First-principles data

Compound; Space group; Case; Method; Remark; Result; experimental value
La3Ga; Pm-3m; (111) surface, 5.7 Å film; LDA (VWN); -; calculated energy band gap 0.00 eV; bulk La3Ga (Cu3Au type, Pm-3m): band gap = 0 eV (a metal, no gap)
NiCu2Al3 intermetallic; P-3m1; (10-10) face, 14.3 Å slab; GGA-PBEsol; -; surface energy γ 1.54 J m⁻²; -
W3S4Se2; Cm; -; optB88-vdW; -; formation energy per atom -0.89 eV per atom; -
vacancy-ordered double perovskite Cs2SnCl6; Fm-3m; (111) face, 6.2 Å slab; DFT-LDA; -; electron affinity (EA) 4.40 eV; -
zinc-blende SiGe; -; neutral point defect V_Ge, 32-atom simulation cell; HSE; doubtful; "net magnetic moment of the simulation cell (spin only) 0.500 μB; largest atomic spin magnetic moment 0.040 μB"; -
hafnium zirconium selenide Hf2ZrSe6; P-3m1; point defect P_Se (site 1 of 3), 1 out of 24; MACE-MPA-0+D3(BJ) (machine-learned potential); -; substitutional energy 1.72 eV; -
S phase (MgCuAl2); -; -; GGA-PBEsol; -; formation energy per atom -0.19 eV per atom; formation enthalpy = -63.3 kJ/mol
Hf3Si3N8; R3; point defect C_N (next to 2 Si), 1 out of 16; GGA-PBE; -; "net magnetic moment of the simulation cell (spin only) 1 μB; largest atomic spin magnetic moment 0.316 μB"; -
CdSiCTe; R3m; -; GGA-PBEsol; -; volume 21.7 A^3/atom; -
Bi3SbSe3Te3; Pm; -; DFT-LDA; doubtful: it includes the strain energy of another functional's geometry; formation energy per atom -0.27 eV per atom; -
ZnSnPAs; Cc; -; GGA-PBE; -; lowest optical phonon frequency at Γ (imaginary shown as negative) 69.00 1/cm; -
titanium niobium carbide TiNbC2; R-3m; -; r²SCAN; -; N(E) within ~0.4 eV of EF 0.302 states/eV per atom; -
gallium aluminum phosphide GaAl5P6; Pm; neutral point defect P_i, pure-element reservoirs, 24-atom supercell; PET-MAD-S 1.6 (machine-learned potential); -; E_f 3.68 eV; -
PuNi3-type ThFe3; -; point defect Hf_Th (16-fold site), 11.1% Hf-doped; r²SCAN; -; "a-axis lattice constant 5.169 Å; c-axis lattice parameter 25.07 Å; average of the 16 shortest interatomic distances from the doping site 3.064 Å; relative change in volume per atom -1.639 %"; -
AlB3Sb2As2; Cmm2; -; r²SCAN; doubtful: it includes the strain energy of another functional's geometry; formation energy per atom 0.23 eV per atom; -
TaWS2Te2; Cm; sheet, 1 layer; r2SCAN+D3(BJ); doubtful; electron work function 5.65 eV; -